1. InSbTe3 (Cmc21): PET-MAD-S 1.6 (machine-learned potential) (remark: doubtful: it includes the strain energy of another functional's geometry) E_f -0.27 eV per atom
2. rhombohedral Co3MoSi4 (No. 146): DFT-HSE06 density of states N(E) averaged over approximately E_F ± 0.2 eV 0.255 states/eV per atom
3. orthorhombic BiO9ScSn2Sr2 (No. 65): MS2 theoretical min. direct gap 2.575 eV
4. monoclinic Al6MoTi (No. 12): revTPSS (remark: doubtful: it includes the strain energy of another functional's geometry) E_f -0.37 eV per atom
5. WC-type NbN (P-6m2), +0.75% shear strain between [1-100] and [0001]: DFT-r2SCAN ⟨d_NN⟩ 2.222 angstrom, minimum first-shell distance around N 2.222 angstrom, largest N–ligand distance in the first coordination shell 2.239 angstrom
6. trigonal BCGa2Nb4 (No. 164): DFT-r2SCAN theoretical band gap E_g 0.00 eV
7. Cs2LiOsC6N6 (Fm-3m): MACE-MPA-0 (machine-learned potential) E_f -0.31 eV per atom
8. Mg3SiO (Imma): MACE-MPA-0 (machine-learned potential) (remark: doubtful) volume 15.4 A^3/atom
9. triclinic C4H6Cl10Ge4 (No. 2), uniaxial strain ∥ [010]: +1%: r²SCAN+D3(BJ) volume 19.4 A^3/atom
10. rhombohedral ordered Cd0.25Hg0.75S (No. 160): vdW-DF2 modulus of rigidity (Hill average) 11.99 GPa, Young's modulus (Voigt–Reuss–Hill average) 32.81 GPa, elastic stiffness c11 62.23 GPa, elastic stiffness c12 33.40 GPa, elastic stiffness c13 29.08 GPa, elastic stiffness c33 66.33 GPa
11. monoclinic I5RbZn2 (No. 5): DFT-PBEsol harmonic average of the effective mass of holes over crystal directions 0.933 m₀
12. Fe3Pt (Immm): DFT (LDA) net magnetic moment μ 2.12 μB per atom [measured: Fe0.75Pt0.25 (Pm-3m): saturation moment per atom = 2.15 μB]
13. tetragonal CaNPt (No. 131), at the lattice parameters of BaPtN: DFT-r2SCAN ⟨d_NN⟩ 2.240 angstrom, ⟨d_NN⟩ (Ca site, 4-fold coordination) 2.859 angstrom
14. rhombohedral ordered Ba0.5Ca0.5Zn (No. 160): DFT-PBEsol Debye temperature derived from elastic moduli 160.2 K
15. orthorhombic Nb2Si4TaTi (No. 25), at the lattice parameters of TiMo2TaSi4: BEEF-vdW (remark: doubtful) density of states N(E) averaged over approximately E_F ± 0.2 eV 0.461 states/eV per atom
16. rhombohedral As2BaLi4 (No. 166), at the lattice parameters of BaLi4Sb2: DFT-HSE06 CBM effective mass 0.42 m₀
17. trigonal Al2Bi2Se5 (No. 164): DFT (LDA) (remark: doubtful: it includes the strain energy of another functional's geometry) E_f -0.45 eV per atom
18. hexagonal Cu3Sn (No. 194), (11-20) in-plane biaxial strain of +2.4%, no out-of-plane cell relaxation: DFT-r2SCAN ⟨d_NN⟩ 2.633 angstrom, minimum first-shell distance around Cu 2.583 angstrom, largest Cu–ligand distance in the first coordination shell 3.052 angstrom
19. YAgSTe (R-3m): PET-OMAD-S (machine-learned potential) (remark: doubtful: it includes the strain energy of another functional's geometry) E_f -1.19 eV per atom
20. rhombohedral CaGeO6P2 (No. 148): MACE-MPA-0 (machine-learned potential) (remark: doubtful: it relaxed to a cell whose proportions differ from the given one's by over 8%) elastic stiffness c11 111.7 GPa, elastic stiffness c12 49.21 GPa, elastic stiffness c13 43.43 GPa, elastic stiffness c33 71.71 GPa, elastic stiffness c44 -6.56 GPa
21. orthorhombic BaMo2O4 (No. 74): r²SCAN0 maximum local spin moment 2.394 μB
22. orthorhombic barium metaniobate (No. 51): MS2 theoretical min. direct gap 2.624 eV [measured: BaNb2O6 (C2221): band gap = 3.77 eV (powder, diffuse reflectance)]
23. rhombohedral Co5Pd3 (No. 160): OFR2 density of states N(E) averaged over approximately E_F ± 0.2 eV 1.015 states/eV per atom, near-E_F spin polarization -67.06 %, maximum local spin moment 2.002 μB
24. monoclinic Al2Ba3GaIr3Sr3 (No. 8), uniaxial strain ∥ [010]: -1.6%: DFT (LDA) density of states N(E) averaged over approximately E_F ± 0.4 eV 0.823 states/eV per atom
25. monoclinic AsCdPSn (No. 5), C2 ordering, 67% unlike pairs: DFT-HSE06 (remark: doubtful: it includes the strain energy of another functional's geometry) energy relative to the I212121 ordering 0.003 meV per atom
26. hexagonal CoFePt (No. 194), at p = 1.5 GPa: DFT-PBEsol net magnetic moment μ 1.62 μB per atom
27. cubic lead(II) oxide (No. 221): SCAN volume 16.0 A^3/atom [measured: PbO (P4/nmm): volume = 19.63 Å³/atom (78 K, diffraction)]
28. monoclinic HfN4VZr2 (No. 8): DFT-r2SCAN net magnetic moment μ 0.00 μB per atom
29. tetragonal AuCuLaSn2 (No. 119): r²SCAN+SOC E_f -0.55 eV per atom
30. Pd2Ni (I4/mmm), spins alternating (101) planes: DFT-PBEsol calculated density 11.34 g/cm³, ⟨d_NN⟩ 2.566 angstrom
31. trigonal palladium ditelluride (No. 164): DFT-HSE06 density of states N(E) averaged over approximately E_F ± 0.2 eV 0.370 states/eV per atom, mean Fermi velocity ⟨v_F⟩ 6.708 10⁵ m/s
32. tetragonal HfSiZr (No. 139): DFT-r2SCAN theoretical band gap E_g 0.00 eV